r²SCAN gives silver chromium sulfide (AgCrS2) (R3m, #160) a maximum spin magnetic moment on a single atom of 3.001 μB. Experimentally, it has an ordered moment of 2.66 μB (for Cr, at 1.5 K, by neutron diffraction, on a powder).
WC predicts that ordered Sn0.5Si0.5O2 (R-3m, #166) (remark: doubtful: it includes the strain energy of another functional's geometry) has an E_form of -2.0 eV/atom.
PBE gives Ge3Hf3N8 (Cc) a D_calc of 6.864 g/cm3, a ⟨dNN⟩ of 1.909 Å, a lattice constant a of 8.537 Å, a lattice parameter b of 15.15 Å, a unit-cell parameter c of 6.476 Å and an angle between the a and c axes of the conventional cell of 90.75 °.
PBE gives hafnium nickel silicide (HfNiSi2) (Pmn21, #31) (uniaxial strain ∥ [100]: -1.5%) a longest Ni–neighbour distance in the first coordination sphere of 2.642 Å and an average transverse strain of 0.598 %.
r²SCAN predicts that W2IrPt intermetallic (Pmm2, #25) (-1.5% isotropic strain within the (100) plane) has a volume per atom of 15 Å^3/atom.
PBEsol predicts that ordered Mn2Ga0.5Al0.5B2 (Cmmm, #65) (-1% isotropic strain within the (010) plane) has a magnetic moment of 0.1 μB/atom.
EAM (force field) gives Ta2TiCo9 intermetallic (P-3m1, #164) (uniaxial strain ∥ [0001]: +2.4%) an E_strain of 5.776 meV per atom and a uniaxial stress (tension positive) of 6.201 GPa.
PBE predicts that ordered In0.5Al0.5N (P3m1, #156) (remark: doubtful) has an εs of 11.
PBEsol predicts that Ru2FeNi (C2/m) (-1.2% biaxial strain in the (001) plane) has a volume per atom of 12 Å^3/atom.
WC gives MnFePtPd intermetallic (Pmmm, #47) (remark: not the ground state) a magnetic moment of 1.9 μB/atom.
revTPSS gives zinc manganese telluride (ZnMnTe2) (Pmmm, #47) (+1.5% isotropic strain within the (010) plane) a density of states within about 0.4 eV of the Fermi energy of 0.252 states/eV per atom and a maximum spin magnetic moment on a single atom of 4.077 μB.
HSE06@PBE predicts that indium gallium nitride (InGa2N3) (P63mc, #186) (-0.5% isotropic strain within the (0001) plane) has a theoretical lowest direct bandgap of 1.493 eV.